FeAg3C6N6 (P-31m): calculated and measured properties

### Lattice constant a
| source | value | notes |
|---|---|---|
| DFT (PBEsol) | 6.649 Å | calculated |
| experiment | 7.008 Å | x-ray powder diffraction |

### Lattice constant c
| source | value | notes |
|---|---|---|
| DFT (PBEsol) | 7.303 Å | calculated |
| experiment | 7.255 Å | 295 K, powder X-ray diffraction |